DFT results

AlCo$_4$Ti$_3$ [No. 123] was studied in LDA, where its density of states within about 0.2 eV of the Fermi energy equals 1.047 states/eV per atom, its spin polarization P close to the Fermi level equals 7.88 % and its maximum spin magnetic moment on a single atom equals 0.412 μB. Within r²SCAN+D3(BJ), C$_{11}$H$_{20}$N$_2$Se$_3$ [No. 1] is found to have a calculated minimum direct energy gap of 1.989 eV. Within r2SCAN, yttrium disilicate (Y$_2$Si$_2$O$_7$) [No. 227] (-0.5% uniaxial strain along [110]) is found to have a volume per atom of 10.1 Å³ per atom. Experiment gives unstrained Y2Si2O7 (C2/m) a volume of 12.91 Å³/atom (100 K, diffraction). Within SCAN, PtAg$_2$I$_3$Br [No. 38] is found to have a volume per atom of 30.5 Å³ per atom. Within rev-vdW-DF2, SrCaAs4O8 [Cm] is found to have a calculated E$_{gap}$ of 3.27 eV. Within r2SCAN, NiTa [No. 221] is found to have a volume per atom of 14.3 Å³ per atom. TaK$_3$SeTe$_3$ [No. 36] (Cm order with 39% unlike pairs) was studied in r2SCAN, where its formation energy equals -1.06 eV per atom. C14 Laves phase Co$_2$Nb was studied in BEEF-vdW, where its net spin moment equals 0.50 μB per atom. Be$_3$Ba$_3$As$_2$PH$_3$ [No. 146] was studied in r2SCAN (remark: doubtful: two programs disagree under PBEsol), where its reciprocal of the direction-averaged inverse hole effective mass equals 1.287 m_e. NbPd3Ge2 [P63/mmc] (on the lattice of NbNi3Ge2) was studied in SOGGA, where its density of states within about 0.4 eV of the Fermi energy equals 0.573 states/eV per atom. Within PBEsol, CaInVF6 [P312] (+2% uniaxial strain along [0001]) is found to have a density of states within about 0.2 eV of the Fermi energy of 0.907 states/eV per atom, a spin polarization P close to the Fermi level of 100 %, a maximum spin magnetic moment on a single atom of 1.853 μB, a ΔE vs. the undeformed cell of 0.048 meV/atom and a uniaxial stress σ (positive in tension) of 0.358 GPa. Fe$_3$Cu$_3$Co$_2$ [No. 6] was studied in PBEsol, where its volume per atom equals 11.0 Å³ per atom.